Simulation summary

Q: What does DFT (r2SCAN) give for HfZr4Cu intermetallic in P4/mmm, tetragonal?
A: The lattice constant a is 3.201 Å, the lattice constant c is 12.39 Å, the density is 7.939 g/cm³, the mean distance to the nearest neighbour is 3.013 Å and the mean distance from Cu to its 12 nearest neighbours is 2.962 Å.

Q: What does HISS give for ScAl3N4 (scandium aluminum nitride) in Amm2, orthorhombic?
A: The highest zone-centre vibration of the computed cell is 852.7 cm⁻¹.

Q: What does DFT (r2SCAN) give for CaZnC2N4 in R-3m, rhombohedral ((1,1) superlattice)?
A: The density is 3.084 g/cm³, the mean distance to the nearest neighbour is 1.502 Å, the lattice constant a is 3.453 Å, the lattice constant c is 29.03 Å, the mean distance from Ca to its 6 nearest neighbours is 2.394 Å and the mean distance from Zn to its 6 nearest neighbours is 2.254 Å.

Task: estimate the hybrid DFT (HSE06) result for Ca2CuO3 (calcium copper oxide) in Immm, orthorhombic ((100)-plane biaxial strain: -1%).
Answer: volume 12.3 Å³/atom
Experimentally, unstrained Ca2CuO3 (Immm) has a volume of 12.56 Å³/atom (diffraction).

Q: What does HSE12s give for Ca3MoO6 (calcium molybdenum oxide) in R-3, rhombohedral?
A: The calculated smallest direct gap is 4.375 eV, the shear modulus (Hill average) is 56.19 GPa, the Young's modulus (Hill average) is 146.0 GPa, the elastic constant C11 is 212.3 GPa, the elastic constant C12 is 75.54 GPa and the elastic constant C13 is 86.20 GPa.

Task: estimate the OFR2 result for MgScAlO4 (magnesium scandium aluminum oxide) in Imma, orthorhombic.
Answer: energy of mixing from MgAl2O4 and MgSc2O4 in the Fd-3m structure 49.83 meV/atom

Q: What does DD-r2SCANH give for KNa2CuO2 in I4/mmm?
A: The calculated band gap is 4.85 eV.

Q: What does DD-r2SCANH give for Pb2Ca2IBr7 in Cm?
A: The calculated band gap is 4.84 eV.